TlRbS in P3m1, (11-20) slab, 4.3-Å-thick slab by BLYP+D3 → valence band maximum below the vacuum level 3.05 eV
Cr3Si-type PtMo3, Nb incorporated on the Mo sublattice (Nb_Mo), on 1 of 24 sublattice sites by r2SCAN+SOC → mean density of states in a window of roughly ±0.4 eV centred on EF 0.961 states/eV per atom
Heusler GaMnCo2, Rh incorporated on the Co sublattice (Rh_Co), on 1 of 16 sublattice sites by PBEsol → unit-cell parameter a 5.658 angstrom, ⟨dNN⟩ (dopant site, 8-fold coordination) 2.505 angstrom, change in average atomic volume 1.319 %
ordered Ag2Zn0.5Cd0.5AlTe4 in C2 by MACE-MPA-0 (machine-learned potential) → volume 32.6 Å³/atom
Al5Ni2Nb in I4/mmm, (100) slab, 9.8-Å-thick slab by r2SCAN → E_surf 1.85 J/m²
MnGeCl4 in C2/m, neutral Cl-on-Ge antisite, 36-atom cell, from the pure elements by r2SCAN+rVV10 → formation enthalpy 3.69 eV
TiNb5Ge2 in Amm2 by PET-MAD-S 1.6 (machine-learned potential) → aggregate shear-wave velocity VS 1.905 km/s, Debye temperature ΘD from the average sound velocity 250.3 K
ordered In0.5Al0.5Te in R3m by BEEF-vdW (remark: doubtful: it includes the strain energy of another functional's geometry) → formation enthalpy -0.29 eV atom⁻¹
Cu2AgY3 in P4/mmm by r2SCAN → unit-cell parameter a 3.508 angstrom, lattice parameter c 10.63 angstrom, density ρ 6.367 g/cm³, average nearest-neighbor distance 3.027 angstrom, shortest interatomic distance d_min 3.004 angstrom
Al3NiPt2Hf3 in P-62m by MACE-MPA-0 (machine-learned potential) → bulk modulus B 163 GPa
L12 Ni3Fe in Pm-3m by MACE-MPA-0 (machine-learned potential) → VRH shear modulus G 103.2 GPa, VRH Young's modulus 266.4 GPa, polycrystalline Poisson's ratio ν (Hill average) 0.291, speed of sound (longitudinal, polycrystalline) 6.367 km/s, aggregate shear-wave velocity VS 3.459 km/s, Debye temperature ΘD from the average sound velocity 514.1 K; vs measured: Ni3Fe (phase not stated): Debye temperature 400 K (calorimetric, approximate value, specific heat)
CsKIn2I4 in P2/m by r2SCAN → unit-cell parameter a 8.859 angstrom, b lattice parameter 5.108 angstrom, lattice parameter c 8.899 angstrom
PtCoSe4 in P1 by r2SCAN+rVV10 → volume 19.1 Å³/atom
NiCu3RhTa in R3m by r2SCAN+rVV10 → volume 12.3 Å³/atom
GeSi13 in C2, neutral H interstitial (H_i), 56-site supercell, μ_Ge at the Ge-rich limit by PET-OMat-S (machine-learned potential) → formation enthalpy 1.28 eV
Al2Ir3Mo in P4/mmm, (110) slab, 8.1-Å-thick slab by MACE-MPA-0 (machine-learned potential) → E_surf 2.42 J/m²
CuYS2 in P2_12_12_1 by PBEsol → volume 19.2 Å³/atom; vs measured: CuYS2 (Pnma): volume 21.06 Å³/atom (diffraction)
Pt2MnSe6, nanosheet by sX-LDA (remark: doubtful) → EA 5.36 eV
Pd2WHfSi2 in Pmn2_1 by PBEsol → formation enthalpy -0.66 eV atom⁻¹
BaMgLa2O5 in Immm by PBEsol → bulk modulus B 117 GPa
CuGd2S2Te2O14 in P-1, neutral O-site vacancy (V_O) (site 7 of 7), 42-site supercell by DD-RSH-CAM (remark: doubtful) → calculated widest DOS gap near the Fermi level EF 6.462 eV
TaNb2VC2 in P3m1, (11-20) surface, 7.7 Å film by HISS+SOC (remark: doubtful) → WF 3.37 eV
γ′-Co3Ta, Al incorporated on the Co sublattice (Al_Co), on 1 of 24 sublattice sites by r2SCAN → unit-cell parameter a 3.614 angstrom, ⟨dNN⟩ (dopant site, 12-fold coordination) 2.589 angstrom, change in average atomic volume 1.127 %
ordered Ga0.6Al0.4B2P3 in P1, long dopant–dopant distance by HSE06 (remark: doubtful: the reference from which the result counts may be unsound) → defect–defect interaction energy (negative if attractive) -0.041 eV
Zn2RbBO3Cl2 in R32 by r2SCAN → formation enthalpy -2.04 eV atom⁻¹
BeP2 in P21/c, (001) surface, 6.9 Å film by HSE06 → calculated minimum vertical band gap 2.107 eV
FeWV2 in Fm-3m, neutral W-site vacancy (v_W), 32-atom supercell, referenced to the pure elements by LDA → formation enthalpy 1.75 eV
Zn4RhIrSi2 in P-6m2, (11-20) slab, 6.0-Å-thick slab by PBEsol (remark: doubtful: the cell's symmetry or starting geometry may have kept it from a lower structure) → E_surf 1.65 J/m²
Ca2AgGa5 in P21/m, neutral Ag vacancy, 32-atom cell by HSE06 → mean density of states in a window of roughly ±0.4 eV centred on EF 0.266 states/eV per atom
Zr7Sc in Immm by r2SCAN → unit-cell parameter a 3.170 angstrom, b lattice parameter 9.914 angstrom, lattice parameter c 11.97 angstrom
Zr5Mo in P4/mmm, (110) surface, 7.0 Å film by MACE-MPA-0 (machine-learned potential) → E_surf 1.53 J/m²
chalcopyrite CdGeP2, Re incorporated on the Cd sublattice (Re_Cd), on 1 of 10 sublattice sites by PBEsol → substitution energy E_sub 1.70 eV